Simulation summary

Within MACE-MPA-0 (machine-learned potential), Ga3AlO6 (R3, No. 146) is found to have an elastic constant C44 of 87.28 GPa, a Poisson's ratio (Hill average) of 0.294, a longitudinal speed of sound in a polycrystal of 7.758 km/s, a transverse speed of sound in a polycrystal of 4.188 km/s and an elastic Debye temperature of 654.0 K.
Pb4SnSe4Te (R3m, No. 160) was studied in MACE-MPA-0 (machine-learned potential), where its elastic constant C44 equals 29.32 GPa, its Poisson's ratio (Hill average) equals 0.287, its longitudinal speed of sound in a polycrystal equals 2.999 km/s, its transverse speed of sound in a polycrystal equals 1.639 km/s and its elastic Debye temperature equals 173.8 K. In the lab, Pb0.8Sn0.2Se0.8Te0.2 (alloy, Fm-3m) shows a Debye temperature of 189.3 K (from elastic constants, from measured sound speeds).
Within DFT (LDA), AsP3 (R-3m) (remark: doubtful: differences from other cells or methods may come from unequal k-meshes, smearings or other settings) is found to have an elastic constant C44 of 80.19 GPa.
TaTi4C5 (R-3m) was studied in PET-MAD-S 1.6 (machine-learned potential), where its elastic constant C44 equals 190.4 GPa and its Poisson's ratio (Hill average) equals 0.209.
Within DFT-PBE, CdHgSSe (P3m1) (remark: doubtful) is found to have an elastic constant C44 of 12.29 GPa, a Poisson's ratio (Hill average) of 0.363, a longitudinal speed of sound in a polycrystal of 3.260 km/s, a transverse speed of sound in a polycrystal of 1.513 km/s and an elastic Debye temperature of 166.2 K.
Within PET-OMAD-S (machine-learned potential), Sn2GeSi (P3m1, No. 156) is found to have an elastic constant C44 of 17.30 GPa, a Poisson's ratio (Hill average) of 0.328, a Vickers hardness (empirical estimate) of 2.988 GPa, a longitudinal speed of sound in a polycrystal of 3.897 km/s, a transverse speed of sound in a polycrystal of 1.971 km/s and an elastic Debye temperature of 217.8 K.
Within PET-OMat-S+D3(BJ) (machine-learned potential), ZrPI (P3m1) is found to have an elastic constant C44 of 11.51 GPa and a Poisson's ratio (Hill average) of 0.223.
GeSi3C3Sn (P3m1, No. 156) was studied in PET-OMat-S (machine-learned potential), where its elastic constant C44 equals 75.78 GPa.
HfRhSi (P-62m, No. 189) was studied in PET-MAD-S 1.6 (machine-learned potential), where its elastic constant C44 equals 107.4 GPa, its highest zone-centre vibration of the computed cell equals 370.6 cm⁻¹, its Poisson's ratio (Hill average) equals 0.267, its longitudinal speed of sound in a polycrystal equals 5.335 km/s, its transverse speed of sound in a polycrystal equals 3.008 km/s and its elastic Debye temperature equals 399.4 K.
Within SevenNet-l3i5 (machine-learned potential), RuCoSi2Sb2 (R3m, No. 160) is found to have an elastic constant C44 of 34.12 GPa.
Within EAM (force field), Co2AgCu (P4mm, No. 99) is found to have an elastic constant C44 of 67.36 GPa, a Poisson's ratio (Hill average) of 0.351, a longitudinal speed of sound in a polycrystal of 4.602 km/s, a transverse speed of sound in a polycrystal of 2.204 km/s and an elastic Debye temperature of 313.0 K.
Within MACE-MPA-0 (machine-learned potential), TiNbRu2 (P4/mmm, No. 123) is found to have an elastic constant C44 of 57.52 GPa.
HfZrTiN3 (I4mm, No. 107) was studied in PET-OMat-S (machine-learned potential), where its elastic constant C44 equals 108.2 GPa and its Poisson's ratio (Hill average) equals 0.266.
Within PET-OMat-S (machine-learned potential), TiHfCN (P4/mmm, No. 123) is found to have an elastic constant C44 of 162.4 GPa.
RuNiSi2 (P4/mmm) was studied in PET-OMat-S (machine-learned potential), where its elastic constant C44 equals 71.74 GPa, its Poisson's ratio (Hill average) equals 0.357, its longitudinal speed of sound in a polycrystal equals 6.300 km/s, its transverse speed of sound in a polycrystal equals 2.971 km/s and its elastic Debye temperature equals 434.6 K.
Within GFN1-xTB (tight binding), Sn3Si2Ge5 (R3m, No. 160) is found to have an elastic constant C44 of 21.07 GPa, a Poisson's ratio (Hill average) of 0.345 and a Vickers hardness (empirical estimate) of 3.471 GPa.
Hf2Ti2CN3 (R3m, No. 160) was studied in PET-OMat-S (machine-learned potential), where its elastic constant C44 equals 166.4 GPa and its Poisson's ratio (Hill average) equals 0.241.
Within MACE-MPA-0 (machine-learned potential), Co3Pd2 (I4/mmm, No. 139) is found to have an elastic constant C44 of 115.2 GPa, a Poisson's ratio (Hill average) of 0.290, a longitudinal speed of sound in a polycrystal of 5.345 km/s, a transverse speed of sound in a polycrystal of 2.907 km/s and an elastic Debye temperature of 411.4 K.
Within PET-OMAD-S (machine-learned potential), SrCdZnAs2 (P3m1) is found to have an elastic constant C44 of 22.79 GPa.
Mg2SnGeO6 (R3, No. 146) was studied in MACE-MPA-0 (machine-learned potential), where its elastic constant C44 equals 97.08 GPa, its Poisson's ratio (Hill average) equals 0.265, its longitudinal speed of sound in a polycrystal equals 7.615 km/s, its transverse speed of sound in a polycrystal equals 4.305 km/s and its elastic Debye temperature equals 647.1 K.
Cd2Zn3Se2Te3 (R3m, No. 160) was studied in Stillinger-Weber (force field), where its elastic constant C44 equals 24.43 GPa.
RuCuAl4 (R-3m, No. 166) was studied in PET-OMat-S (machine-learned potential), where its elastic constant C44 equals 27.73 GPa, its Poisson's ratio (Hill average) equals 0.366, its longitudinal speed of sound in a polycrystal equals 5.673 km/s, its transverse speed of sound in a polycrystal equals 2.611 km/s and its elastic Debye temperature equals 343.2 K.
BaPd2PAs (P4/mmm, No. 123) was studied in PET-OMAD-S (machine-learned potential), where its elastic constant C44 equals 26.30 GPa.
Cd2Hg2ZnTe5 (R3m) was studied in PET-OMAD-S (machine-learned potential), where its elastic constant C44 equals 11.86 GPa.
BeZn4Se5 (I-4m2, No. 119) was studied in PET-OMat-S (machine-learned potential), where its elastic constant C44 equals 39.85 GPa, its Poisson's ratio (Hill average) equals 0.281, its longitudinal speed of sound in a polycrystal equals 4.479 km/s, its transverse speed of sound in a polycrystal equals 2.472 km/s and its elastic Debye temperature equals 291.4 K.
Within PET-OMAD-S+D3(BJ) (machine-learned potential), Zn2NCl (R3m) is found to have an elastic constant C44 of 3.39 GPa and a Poisson's ratio (Hill average) of 0.385.
Within MACE-MPA-0 (machine-learned potential), Cd2Zn2Sn3GeO12 (R3, No. 146) is found to have an elastic constant C44 of 8.40 GPa, a highest zone-centre vibration of the computed cell of 606.7 cm⁻¹, an energy of mixing from CdZnSn2O6 and CdZnGe2O6 in the R3 structure of 11.84 meV/atom and a Poisson's ratio (Hill average) of 0.400.
PdNi2 (P-3m1) was studied in MEAM (force field), where its elastic constant C44 equals 64.17 GPa, its Poisson's ratio (Hill average) equals 0.329, its longitudinal speed of sound in a polycrystal equals 5.343 km/s, its transverse speed of sound in a polycrystal equals 2.695 km/s and its elastic Debye temperature equals 387.9 K.
LiAgTaNbO6 (R3, No. 146) was studied in DFT-r2SCAN, where its elastic constant C44 equals 39.88 GPa, its highest zone-centre vibration of the computed cell equals 904.3 cm⁻¹, its energy of mixing from Li2TaNbO6 and Ag2TaNbO6 in the R3 structure equals 24.96 meV/atom, its Poisson's ratio (Hill average) equals 0.299, its longitudinal speed of sound in a polycrystal equals 5.201 km/s and its transverse speed of sound in a polycrystal equals 2.783 km/s.
Within MACE-MPA-0 (machine-learned potential), Rh2Co7Ag3 (P3m1, No. 156) is found to have an elastic constant C44 of 39.53 GPa and a Poisson's ratio (Hill average) of 0.332.
Within PET-OMat-S (machine-learned potential), WMoN2 (I4mm, No. 107) is found to have an elastic constant C44 of 60.50 GPa, a Poisson's ratio (Hill average) of 0.290, a longitudinal speed of sound in a polycrystal of 5.867 km/s, a transverse speed of sound in a polycrystal of 3.193 km/s and an elastic Debye temperature of 466.8 K.
Within MACE-MPA-0 (machine-learned potential), ZrScAg6 (P-6m2, No. 187) is found to have an elastic constant C44 of 35.19 GPa, a highest zone-centre vibration of the computed cell of 166.3 cm⁻¹, a Poisson's ratio (Hill average) of 0.335, a longitudinal speed of sound in a polycrystal of 3.834 km/s, a transverse speed of sound in a polycrystal of 1.908 km/s and an elastic Debye temperature of 239.6 K.